Simulation summary

PET-MAD-S 1.6+D3(BJ) (machine-learned potential) predicts that C<sub>9</sub>H<sub>8</sub>INO<sub>2</sub>S (P-1) (at 6 GPa) has a V/N of 9.4 Å3/atom. In the lab, C9H8INO2S (P-1) at ambient pressure shows a volume of 12.69 Å³/atom (298 K, diffraction).
rVV10 predicts that C7H3F2N (P21/m) has a bulk modulus of 13 GPa.
DFT-r2SCAN gives Li2LaRuO6 (Fm-3m) a formation energy from the elements of -1.65 eV per atom.
DFT-HSE06 predicts that BeCd<sub>4</sub>Te<sub>5</sub> (I-4) has a calculated electronic band gap of 2.03 eV.